First-principles data

1. LiTl(CN)4 [No. 215]: HSE06 formation energy 0.36 eV/atom
2. monoclinic Fe2(SO4)3: r2SCAN+U largest atomic moment 4.06 μB, magnetisation 0.00 T, lead of parallel spins over the best other order -16 meV per magnetic atom; vs observed: ordered moment 4.52 μB (monoclinic, for Fe, neutron diffraction)
3. barium lanthanum oxide (Ba3La4O9) [No. 146]: r²SCAN electronic permittivity 3.96, lowest optical vibration at Γ 43 cm⁻¹, highest vibration at Γ, with the longitudinal shift 596 cm⁻¹, mean frequency of the polar vibrations 82 cm⁻¹
4. calcium silver tantalum oxide (Ca2AgTaO6) [No. 11]: G0W0 with the Bethe-Salpeter equation (from r2SCAN) energy of the lowest direct exciton by G0W0 and the Bethe-Salpeter equation 1.69 eV, computed binding energy of the exciton that the optical gap counts 0.45 eV
5. La5Ni6 [Cmmm]: r²SCAN phonon-limited resistivity at 300 K 83.3 μΩ cm
6. Ca2NiTeO6 [P21/c]: r2SCAN+U volume 11.6 Å³/atom
7. hafnium zirconium nitride (Hf3ZrN) [No. 6], (201)-oriented surface: r²SCAN surface energy 1.96 J/m2
8. TbZnSbO [No. 129]: PBEsol, with HSE06's band energies weighted electron mobility, the mobility times the density-of-states mass to the power 3/2 57 cm²/(V s), electron mobility along c, where the crystal is tetragonal, trigonal or hexagonal 23 cm²/(V s)
9. Na2ZnSiTe4 [I-42m]: phonons at Γ and the response to a field (r2SCAN+rVV10) static permittivity, as AMSET was given it 15.0, polar phonon's effective energy 17 meV
10. Rb2Ta15O32 [R-3]: r²SCAN largest atomic moment 0.06 μB, magnetisation 0.02 T, size of the spin polarisation at Fermi level 99 %, lead of parallel spins over the best other order 9 meV per magnetic atom
11. lanthanum bismuth oxide (La2BiO2) [No. 139]: r²SCAN contrast of the reflectance between polarisations at 633 nm 24 points, mean ε2 of the transitions between bands from 800 to 2500 nm 0.3, mean absorption of a small sphere in water from 700 to 1350 nm 28.07 μm² per μm³, mean absorption of a small sphere in water from 400 to 700 nm 6.2 μm² per μm³
12. chalcopyrite AgGaS2 [No. 122]: strained cells' stresses (r2SCAN) longitudinal modulus, as AMSET was given it 95 GPa
13. zirconium tin oxide (Zr3Sn7O20) [No. 65]: r²SCAN computed band gap 2.95 eV
14. Sc2GeS [No. 166]: r²SCAN (remark: without scattering by electrons; metallic, and in good metals electrons carry most of the heat; the lattice part leaves out scattering by electrons, so may be too high) electronic thermal conductivity by Wiedemann Franz at 300 K 28.00 W/(m K), lattice thermal conductivity along a at 300 K by the Boltzmann equation in r2SCAN 13.76 W/(m K), lattice thermal conductivity along b at 300 K by the Boltzmann equation in r2SCAN 13.76 W/(m K), lattice thermal conductivity along c at 300 K by the Boltzmann equation in r2SCAN 13.50 W/(m K), mean lattice thermal conductivity with one isotope of each element at 300 K by the Boltzmann equation in r2SCAN 14.22 W/(m K), lattice thermal conductivity in its best direction at 300 K by the Boltzmann equation in r2SCAN 13.76 W/(m K)
15. rhombohedral Sb2Se3: r2SCAN+D4 net magnetic moment 0.00 μB/atom
16. barium copper oxide (BaCu3O4) [No. 65]: r²SCAN net magnetic moment 0.00 μB/atom
17. La2Rh2Sn [C2/c], (010) surface: r²SCAN surface energy 0.94 J/m2
18. FeAlO3 [R-3]: r2SCAN+U volume 9.4 Å³/atom; vs observed: FeAlO3 (Pna21): volume 9.82 Å³/atom (30 K, diffraction)
19. sodium zinc gallium telluride (NaZn2GaTe4) [No. 121], temperature: 300: PBEsol lattice thermal conductivity along c at 300 K by the Boltzmann equation in PBEsol 0.95 W/(m K)
20. ZnTe [F-43m]: a thermal average over PBEsol's bands (fitted to HSE06's, with spin-orbit coupling) electrons' conductivity mass on HSE06's bands 0.124 mₑ
21. titanium gallium carbide (Ti3Ga3C) [No. 227], (110)-oriented surface: r²SCAN surface energy 1.65 J/m2
22. FeRh4Si2 [R-3m]: r²SCAN ratio of the second-greatest to the greatest of the three principal plasma energies 1, share of sunlight that a flat surface absorbs 45 %, transmittance of daylight through a film 10 nm thick 19 %, plasmonic quality −ε1/ε2 at 633 nm 0.00, reflectance at 633 nm 54 %, contrast of the reflectance between polarisations at 633 nm 4 points
23. ordered Mg0.8Cd0.2Se [No. 36]: DD-RSH-CAM with spin-orbit coupling computed excess of the least direct gap over the band gap by DD-RSH-CAM 0.00 eV
24. niobium telluride (NbTe5) [No. 63]: r²SCAN ratio of the second-greatest to the greatest of the three principal plasma energies 0.91, share of sunlight that a flat surface absorbs 49 %, transmittance of daylight through a film 10 nm thick 30 %, plasmonic quality −ε1/ε2 at 633 nm 0.00, reflectance at 633 nm 45 %, contrast of the reflectance between polarisations at 633 nm 22 points
25. Li2SiS3 [No. 36]: r2SCAN+rVV10 formation energy -1.21 eV/atom
26. barium vanadium oxide (Ba2V2O7) [No. 2], (010)-oriented surface: r²SCAN ionization energy 6.79 eV
27. InSbS3 [No. 36]: HSE06+D3 net magnetic moment 0.00 μB/atom
28. neodymium chromium boride (NdCrB4) [No. 55]: r2SCAN, with independent particles film's extinction coefficient k at 365 nm 2.17, film's refractive index n at 365 nm 2.81
29. ordered Mg0.25Zn0.75S [No. 215]: Boltzmann equation in r2SCAN+rVV10 share of the lattice thermal conductivity that is tunnelling between modes at 300 K by the Boltzmann equation in r2SCAN 1.13 %, ratio of the best direction's lattice thermal conductivity to the worst's at 300 K by the Boltzmann equation in r2SCAN 1.00, lattice thermal conductivity in its worst direction at 300 K by the Boltzmann equation in r2SCAN 20.88 W/(m K), mean width of the phonons, as a share of their frequency, at 300 K by the Boltzmann equation in r2SCAN 1.41 %, mean lattice thermal conductivity at 300 K by the Boltzmann equation in r2SCAN 20.88 W/(m K)
30. intermetallic Sc4ZnIn3 [No. 229]: r²SCAN net magnetic moment 0.00 μB/atom
31. barium lutetium oxide (Ba4Lu6O13) [No. 45]: r²SCAN electronic permittivity 3.89, lowest optical vibration at Γ 46 cm⁻¹, highest vibration at Γ, with the longitudinal shift 746 cm⁻¹, lowest polar vibration 46 cm⁻¹, static birefringence 0.571
32. manganese iron germanide (Mn3FeGe2) [No. 38], (010)-oriented surface: r2SCAN+rVV10 work function 4.38 eV